Calculated properties

Crystal; Symmetry; Case; Functional; Remark; Mean atomic volume [Å^3/atom]; lab value
WTa5Ag2; P-4m2; -; HISS; -; 17.4; -
V2W5; C2/m; -; DFT-PBEsol; -; 14.9; -
GaBiS; C2/m; (100) in-plane biaxial strain of +1%; r2SCAN+D3(BJ); -; 27.3; -
WO3; Pm-3m; -; DFT-r2SCAN; -; 13.8; WO3 (P21/c): volume 13.22 Å³/atom (diffraction)
Y2Pt6Al; C2/m; -; SG4; -; 17.6; -
Sr; Im-3m; +1.5% biaxial strain in the (111) plane; DFT (LDA); -; 49.0; unstrained Sr (Fm-3m): volume 56.32 Å³/atom (diffraction)
Ta2Co; I4/mcm; -; DFT-HSE06; -; 15.2; volume 15.49 Å³/atom (diffraction)
Pd7Cu; I4/mmm; -; DFT-PBEsol; -; 14.2; -
Ni4Cu3Zn; I4/mmm; -2.4% biaxial strain in the (100) plane; DFT-PBEsol; -; 10.6; -
SrNi2In2; C2/m; -; DFT-HSE06; -; 21.4; -
V2WO8; P1; P1 configuration, 75% heteroatomic pairs; PET-OMat-S (machine-learned potential); -; 13.3; -
CsHTe; P21/m; at 2 GPa; PBEsol+D3(BJ)-ATM+SOC; -; 27.4; -
Y8Te3; R-3m; -; DFT-PBEsol; -; 30.5; -
ScAl5As5Se; P1; -; DFT-HSE06; -; 18.7; -
TiNiCu2; P21/m; (001) in-plane biaxial strain of +0.5%; DFT-r2SCAN; -; 12.4; -
InSH; Pm; -; rev-vdW-DF2; -; 22.8; -
FeNiP; P-62m; -; DFT-PBEsol; -; 10.6; -
MoMn2Al5; I4/mmm; -; DFT-PBEsol; -; 13.8; -
Ta2NbAl5; I4/mmm; -; DFT-PBEsol; -; 16.1; -
Ba3GeS4; P4/mmm; -; rSCAN; -; 30.3; -
Cd2HgZnS4; Pm; (001) in-plane biaxial strain of +3%; DFT-PBEsol; -; 24.1; -
Nb2Co2GaBi; I-42d; -; DFT-HSE06; -; 16.6; -
Y3Ir2AgIn3; P-62m; -; PET-OMat-S (machine-learned potential); -; 22.1; -
magnesium pyrovanadate (Mg2V2O7); C2/m; -; DFT-r2SCAN; -; 12.0; Mg2V2O7 (P-1): volume 12.13 Å³/atom (diffraction)
In5AlP4Sb2; Pm; -; BEEF-vdW; -; 29.0; -
Te2SeSO8; Cm; -2.4% uniaxial strain along [100]; DFT-PBEsol; -; 14.7; -
BaAg2Pd; Cmcm; -; PET-MAD-S 1.6 (machine-learned potential); -; 24.8; -
SrLaScO4; I4mm; -; MACE-MPA-0 (machine-learned potential); -; 14.8; -
CrAu5As; P4/mmm; -; DFT-PBEsol; not the ground state; 17.9; -
KGe6; Cmcm; -; DFT-r2SCAN; -; 23.1; -
indium mononitride (InN); P42/mnm; -; DFT-HSE06; -; 16.2; InN (P63mc): volume 15.39 Å³/atom (diffraction)
NaInHfF6; P312; (10-10) in-plane biaxial strain of +3%; DFT-HSE06; -; 19.8; -